GGA-PBEsol predicts that wurtzite GaN (P63mc) (+1.5% biaxial strain in the (0001) plane) has a minimum optical phonon frequency ω_min at the Γ point (imaginary modes negative) of 139.8 cm⁻¹, a one-third of the trace of the high-frequency dielectric tensor of 5.969 and a directionally averaged long-wavelength refractive index of 2.443. In experiments on unstrained GaN (hexagonal, P63mc), the refractive index is 2.33 (at 1240 nm, at 1 eV). In experiments on unstrained GaN (wurtzite, P63mc), the electronic permittivity is 5.47 (300 K).
revPBE gives MoO6W (Amm2) (+2% (001) biaxial strain) a volume per atom of 15.1 Å³ per atom.
LAK predicts that Co6Ge3Si3Zr (P-6m2) (uniaxially strained by +1.6% along [1-100]) has a mean density of states in a window of roughly ±0.4 eV centred on E_F of 0.503 states/eV per atom.
r²SCAN predicts that InLi2Pd (F-43m) has a mean density of states in a window of roughly ±0.2 eV centred on E_F of 0.354 states/eV per atom and a mean Fermi speed of 9.336 10⁵ m/s.
GGA-PBEsol predicts that Cs2NaCoF6 (R-3m) (+1% biaxial strain in the (0001) plane, other dimensions held) has an avg. NN distance r_NN of 2.207 angstrom, a minimum first-shell coordination distance d_min of F of 1.930 angstrom and a longest F–neighbour distance in the first coordination sphere of 1.940 angstrom.
GW (G0W0 from PBE) gives zinc-blende CdS (+1.5% (110) biaxial strain) a calculated lowest direct bandgap of 1.805 eV. In experiments on unstrained CdS (cubic, F-43m), the band gap is 2.5 eV (direct).
PBE+D3(BJ) predicts that MgI2 (R-3m) (-2.4% biaxial strain in the (0001) plane, other dimensions held) has an E(ε) − E(0) of 8.504 meV per atom and a mean in-plane normal stress in the tension-positive convention of -1.716 GPa.
GGA-PBE predicts that Ag2BaGa (R-3m) has a mean density of states in a window of roughly ±0.2 eV centred on E_F of 0.554 states/eV per atom.
PBE+U gives Fe3Ga2InO9 (Cmcm) a volume per atom of 11.3 Å³ per atom.
HSE predicts that a two-dimensional structure of SSeSn has a calculated lowest direct bandgap of 1.893 eV.
GGA-PBE predicts that AlTaO4 (Pbcn) (-3% biaxial strain in the (100) plane, other dimensions held) has an avg. NN distance r_NN of 1.861 angstrom, a minimum first-shell coordination distance d_min of Al of 1.843 angstrom and a longest Al–neighbour distance in the first coordination sphere of 1.888 angstrom.
PET-OMat-S (machine-learned potential) predicts that AgCo2Pd (P2/m) (uniaxially strained by -0.5% along [001]) has an E(ε) − E(0) of 0.175 meV per atom and a σ (uniaxial, tension positive) of -0.795 GPa.
GGA-PBE predicts that Ag6CTe (P-6m2) has a mean density of states in a window of roughly ±0.2 eV centred on E_F of 0.270 states/eV per atom.
r²SCAN predicts that PSTe2Y2 (P-3m1) (under 4 GPa pressure) has a calculated bandgap energy of 0.00 eV.
GGA-PBE gives O4TiW (Cmmm) (uniaxially strained by +3.6% along [100]) a longest O–neighbour distance in the first coordination sphere of 2.028 angstrom and a ⟨ε_⊥⟩ of -0.644 %.
LDA predicts that Cd2S3Zn (Imm2) has a calculated lowest direct bandgap of 0.982 eV.
PET-OMat-S (machine-learned potential) gives B2Co2FeNi (Fmm2) (-1% (100) biaxial strain) an E(ε) − E(0) of 2.204 meV per atom and a mean in-plane normal stress in the tension-positive convention of -4.037 GPa.
GGA-PBEsol gives YAlO3 (R32) a lattice parameter a of 5.335 angstrom, a length of lattice vector c of 13.77 angstrom, a crystal density of 4.812 g cm⁻³, an avg. NN distance r_NN of 2.007 angstrom and a shortest Al nearest-neighbor distance of 1.966 angstrom. In the lab, YAlO3 (perovskite, Pnma) shows a density of 5.35 g/cm³ (from unit-cell volume).
HSE06@PBE gives InS (P6_3/mmc) (relaxed from P63/mmc) a calculated bandgap energy of 1.55 eV. When InS (orthorhombic, Pnnm) is measured, the band gap is 1.9 eV.
GGA-PBE gives InP2Tl (R3m) (+1% (11-20) biaxial strain) a minimum optical phonon frequency ω_min at the Γ point (imaginary modes negative) of 44.02 cm⁻¹.
GGA-PBE predicts that K3NaPb8 (P3m1) has a volume per atom of 35.5 Å³ per atom.
GGA-PBEsol predicts that HgGeBi2 (P3m1) has a mean density of states in a window of roughly ±0.2 eV centred on E_F of 0.486 states/eV per atom and a mean Fermi speed of 4.335 10⁵ m/s.
GGA-PBEsol gives AlCaN2Tl (Cm) (remark: doubtful) a reciprocal of the direction-averaged inverse hole effective mass of 1.508 mₑ.
HSE06@PBE gives a sheet of W2Se3S a calculated lowest direct bandgap of 2.080 eV.
PET-OMat-S (machine-learned potential) predicts that TaVB2 (R-3m) has a C44 of 188.0 GPa, a VRH Poisson's ratio of 0.246, a longitudinal wave velocity of the polycrystalline aggregate of 6.712 km/s, a polycrystalline transverse sound velocity of 3.893 km/s and a θ_D from the mean sound velocity of 578.4 K.
PET-MAD-S 1.6 (machine-learned potential) gives AuGaS2 (C2/m) an enthalpy of formation of -0.28 eV/atom.
mBJ gives Al3Ga2InN6 (P3m1) a reciprocal of the direction-averaged inverse hole effective mass of 0.928 mₑ.
rigid-ion Morse (force field) gives rock-salt OZn (Fm-3m) (-0.5% (001) biaxial strain) a volume per atom of 9.0 Å³ per atom. In the lab, unstrained OZn (P63mc) shows a volume of 11.80 Å³/atom (diffraction).
GGA-PBEsol predicts that Hf3C2 (P63/mmc) (at 6 GPa) has a volume per atom of 14.4 Å³ per atom.
HSE predicts that AsGa3P2 (I-4m2) has a calculated lowest direct bandgap of 1.996 eV.
GGA-PBE predicts that InO3Sc (P6_3/mmc) (under 9 GPa pressure) has a lattice parameter a of 3.472 angstrom, a length of lattice vector c of 12.10 angstrom, a crystal density of 5.461 g cm⁻³, an avg. NN distance r_NN of 2.094 angstrom and an average distance from the In site to its 5 nearest neighbors of 2.056 angstrom.
PBE+D3(BJ) gives B3InN2P2 (P2_1/m) an enthalpy of formation of 0.04 eV/atom.